DFT results

According to DFT-PBEsol, neutral antisite P on the As sublattice (P_As) (site 6 of 6) in Al6 As6 Ga1 P1 [#1] (28-atom supercell, referenced to the pure elements) has a formation enthalpy of -0.19 eV. According to DFT-HSE06, MgZnO₂ (magnesium zinc oxide) [#156] has a theoretical largest energy gap near the Fermi level of 3.018 eV and a theoretical E_LUMO − E_HOMO of 3.018 eV. Experiment gives MgZnO2 (alloy, P63mc) a band gap of 4.5 eV (film). According to DFT-PBEsol, a N atom occupying an O lattice site (N_O) in stishovite (SiO₂) (doped with 3.12% nitrogen and biaxially strained by +1% in the (001) plane) has a total spin moment per cell of 1 Bohr magnetons and a max. atomic spin moment ms of 0.524 Bohr magnetons. According to DFT-PBE, C2 Ge1 Si2 Sn1(112̄0) [#156] (3.5 Å thick layer) has a surface formation energy of 0.63 J/m2. According to DFT-PBE, As1 Ge2 P3 Zn2 [#5] has an E_f of -0.21 eV/atom. At the SevenNet-0 (machine-learned potential) level, Tl₂TiF₆ (thallium titanium fluoride) [#164] shows an isotropic shear modulus μ (Hill approximation) of 6.92 GPa, a VRH Young's modulus of 19.00 GPa, an elastic stiffness constant C11 of 37.83 GPa, an elastic stiffness constant C12 of 26.84 GPa, an elastic stiffness constant C13 of 16.33 GPa and an elastic stiffness constant C33 of 32.44 GPa. At the DFT-PBEsol level, Co5NiCu2 [P2/m] shows a theoretical bandgap of 0.00 eV. At the DFT (LDA) level, a Ga atom occupying a Sn lattice site (Ga_Sn) in SnO (tin oxide) [#59] (doped with 6.25% gallium and biaxially strained by -1.6% in the (100) plane) (remark: doubtful) shows a DOS near EF (about ±0.4 eV) of 0.101 states/eV per atom. At the AM05 level, KYS₂ (potassium yttrium sulfide) [#166] shows an average volume per atom of 25.5 Å³/atom. In the lab, KYS2 (R-3m) shows a volume of 25.54 Å³/atom (293 K, diffraction). According to RPBE, the (112̄0) surface plane of HfZr₃ intermetallic [#187] (7.9 Å thick layer) (remark: doubtful: it includes the strain energy of another functional's geometry) has a surface formation energy of 1.56 J/m2. At the DFT-PBE level, the (101̄0) surface plane of Pt₂Al₃ intermetallic [#164] (7.3 Å thick layer) shows a work function of 4.69 eV. At the SevenNet-0 (machine-learned potential) level, a Ta atom occupying a Sc lattice site (Ta_Sc) in C15 ScNi₂ (sublattice concentration 1/8) shows a substitution energy of 0.88 eV. According to DFT-PBE, the (100) surface of Mg2SnSiN4 [I-4] (9.5 Å film) has an ionization potential of 5.33 eV. According to DFT-PBEsol, a neutral Al vacancy in MgAlB4 [Immm] (24-atom cell, from the pure elements) has a formation enthalpy of 2.27 eV. According to DFT (LDA), neutral antisite Ti on the Sn sublattice (Ti_Sn) (next to 6 S) in S3 Se1 Sn1 Ti1 [#156] (36-atom supercell) has a theoretical E_LUMO − E_HOMO of 0.000 eV. At the PW91 level, In [#225] shows a DOS near EF (about ±0.2 eV) of 0.454 states/eV per atom and a ⟨vF⟩ of 14.18 10⁵ m/s. According to PET-OMat-S (machine-learned potential), w-BN(112̄0) [#186] (7.7 Å thick layer) has a surface formation energy of 2.26 J/m2. At the DFT-PBE level, the (10-11) surface of Al2S3 [R-3c] (5.0 Å film) shows a surface formation energy of 0.39 J/m2. According to DFT-r2SCAN, Ge1 Si1(100) [#51] (H-capped slab of thickness 9.9 Å) has an ionization potential of 4.71 eV. At the DFT-PBEsol level, Bi substituting for Te (site 3 of 6) in Hg2ZnTe3 [P1] (1 in 12) shows a theoretical E_LUMO − E_HOMO of 0.000 eV. At the optB88-vdW level, the (100) surface plane of Sc₄AlN₅ (scandium aluminum nitride) [#12] (4.5 Å thick layer) (remark: doubtful: it includes the strain energy of another functional's geometry) shows a surface formation energy of 3.92 J/m2. According to DFT-PBE, NiCuAl₂ intermetallic [#123] has an E_f of -0.45 eV/atom. At the revTPSS level, a free-standing 2D crystal of S5 Se3 Sn4 (remark: doubtful: it includes the strain energy of another functional's geometry) shows a mixing enthalpy ΔH_mix with respect to SnSe₂ and SnS₂ in the same 2D structure of 5.110 meV atom⁻¹. According to HSE06@PBE, a slab model of the (110) surface of Mg1 N2 Si1 (film thickness ~10 Å, plane indexed on the ordered lattice, Hg replacing the outermost Mg atoms) has an ionization potential of 6.46 eV.